DFT results

- YCuF$_2$Cl$_2$ in P4mm, No. 99: PBE+D3(BJ) volume 17.7 Å3/atom
- NiAgIn$_4$ in I422, No. 97: DFT (PBE) volume 21.0 Å3/atom
- Ge$_5$Si$_3$ in P3m1, No. 156: PW91 volume 22.6 Å3/atom
- In$_2$GaN$_2$As in P3m1, No. 156: DFT (PBEsol) volume 17.6 Å3/atom
- Li$_2$ZnGe in F$\bar{4}$3m, No. 216: LAK volume 14.5 Å3/atom; vs expt.: volume = 14.28 Å³/atom (diffraction)
- BiFeO$_3$ in R3m, No. 160: DFT (PBEsol) volume 11.8 Å3/atom; vs expt.: BiFeO3 (R3c): volume = 12.46 Å³/atom (298 K, diffraction)
- alpha-TiPd: DFT-LDA volume 14.7 Å3/atom; vs expt.: TiPd (Pm-3m): volume = 16.08 Å³/atom (diffraction)
- PbSn$_4$Se$_5$ in I4/mmm, No. 139, +2.4% axial strain in the [100] direction: DFT (PBE) volume 28.5 Å3/atom
- Na$_4$Cu$_2$CrO$_6$ in Cm, No. 8: PBE+U volume 14.8 Å3/atom
- fluorite-type SnO$_2$ in Fm$\bar{3}$m, No. 225: PET-OMAD-S (machine-learned potential) volume 11.0 Å3/atom; vs expt.: SnO2 (P42/mnm): volume = 11.91 Å³/atom (diffraction)
- KSrCO3F in P-6m2: DFT (PBE) volume 16.7 Å3/atom; vs expt.: volume = 16.07 Å³/atom (293 K, diffraction)
- NaFe$_4$Sb$_{12}$ in Im$\bar{3}$, No. 204, under biaxial strain of +1.5% in the (001) plane: SevenNet-l3i5 (machine-learned potential) volume 23.4 Å3/atom